r²SCANh run on scandium gallium aluminum arsenide ScGa15Al16As32 in I-42m finished: V/N = 22.9 Å³ per atom
r²SCAN+rVV10 run on WIn15Se16S8 in Cm finished: V/N = 31.8 Å³ per atom
DFT-r2SCAN run on CsV3O8 in P21/m finished: V/N = 14.7 Å³ per atom
DFT-r2SCAN run on TlV3O8 in P21/m finished: V/N = 13.7 Å³ per atom; vs observed: volume 13.55 Å³/atom (diffraction)